According to DFT (r2SCAN), Sn_Ga (site 4 of 4) in Al2Ga4P3Sb3 in P3m1 (site fraction 1/12) has a lattice constant a of 4.142 Å, a lattice constant c of 20.16 Å, a mean distance from the doped site to its 4 nearest neighbours of 2.710 Å and a change in volume per atom of 1.686 %. At the DFT (PBEsol) level, N_O (site 4 of 4) in magnesium zinc oxide MgZn3O4 in Pm (12.5% N-doped) shows a lattice constant a of 5.179 Å, a lattice constant b of 3.262 Å, a lattice constant c of 5.629 Å, a mean distance from the doped site to its 4 nearest neighbours of 1.964 Å and a change in volume per atom of 0.239 %. According to DFT (r2SCAN), Ge_Zn in chalcopyrite ZnSiAs2 (25% Ge-doped) has a lattice constant a of 5.713 Å, a lattice constant c of 10.86 Å, a mean distance from the doped site to its 4 nearest neighbours of 2.590 Å and a change in volume per atom of 3.262 %. At the DFT (r2SCAN) level, Cl_N (site 2 of 2) in Nb8CN3 in P-3m1 (site fraction 1/12) shows a lattice constant a of 3.134 Å, a lattice constant c of 19.80 Å, a mean distance from the doped site to its 6 nearest neighbours of 2.441 Å and a change in volume per atom of 1.752 %. At the DFT (PBEsol) level, Ag substituting for Sn in NiAs-type PtSn in P63/mmc (1 in 16) shows a lattice constant a of 4.113 Å, a lattice constant c of 5.448 Å, a mean distance from the doped site to its 6 nearest neighbours of 2.779 Å and a change in volume per atom of -0.378 %. At the DFT (r2SCAN) level, Ag_Pt in Mn-Fe-Pt-Ni compound MnFe2Pt2Ni in P2/m (site fraction 1/16) shows a lattice constant a of 2.807 Å, a lattice constant b of 2.807 Å, a lattice constant c of 10.20 Å, a mean distance from the doped site to its 12 nearest neighbours of 2.752 Å and a change in volume per atom of 0.370 %. According to DFT (r2SCAN), Cr_V in barium vanadium oxide Ba3V2O8 in R-3m (site fraction 1/4) has a lattice constant a of 5.780 Å, a lattice constant c of 21.37 Å, a mean distance from the doped site to its 4 nearest neighbours of 1.712 Å and a change in volume per atom of -0.301 %. According to DFT (r2SCAN), Na_Cr in GaCr2C MAX phase (site fraction 1/16) (remark: doubtful) has a lattice constant a of 2.921 Å, a lattice constant c of 12.69 Å, a mean distance from the doped site to its 3 nearest neighbours of 2.271 Å and a change in volume per atom of 7.689 %. At the DFT (r2SCAN) level, the radium iridium nickel oxide Ra2IrNiO6 in Fm-3m shows a lattice constant a of 8.160 Å. In the lab, CoCu2Sr2O2Se2 (I4/mmm) shows a = 4.049, c = 18.357 Å (powder X-ray diffraction). At the DFT (PBEsol) level, CoCu2Sr2O2Se2 in I4/mmm shows a lattice constant a of 3.878 Å, a lattice constant c of 19.15 Å, a density of 6.355 g/cm³, a mean distance to the nearest neighbour of 2.319 Å and a shortest distance between two atoms of 1.939 Å. According to DFT (r2SCAN), the Rh-Co-Al compound RhCo3Al4 in P4/mmm has a lattice constant a of 2.868 Å and a lattice constant c of 11.44 Å. According to DFT (r2SCAN), the scandium gallium aluminum nitride Sc2Ga3AlN6 in P2/m has a lattice constant a of 4.343 Å, a lattice constant b of 4.332 Å and a lattice constant c of 6.767 Å. At the DFT (r2SCAN) level, the yttrium scandium arsenide Y4ScAs5 in I4/m shows a lattice constant a of 9.102 Å and a lattice constant c of 5.771 Å. In the lab, CeS2 (orthorhombic, Pnma) shows a density of 4.9 g/cm³. At the DFT (r2SCAN) level, the cerium sulfide CeS2 in Fm-3m shows a lattice constant a of 6.554 Å, a density of 4.819 g/cm³, a mean distance to the nearest neighbour of 2.838 Å and a mean distance from S to its 4 nearest neighbours of 2.838 Å. According to DFT (PBEsol), ZnSiO3 in Ibam has a lattice constant a of 9.354 Å, a lattice constant b of 10.91 Å and a lattice constant c of 5.488 Å. At the r²SCAN+D3(BJ) level, Rh substituting for Zr in ZrTiSe4 in P2/m (1 in 4) shows a lattice constant a of 6.088 Å, a lattice constant b of 3.581 Å, a lattice constant c of 6.294 Å, a mean distance from the doped site to its 6 nearest neighbours of 2.545 Å and a change in volume per atom of -3.511 %.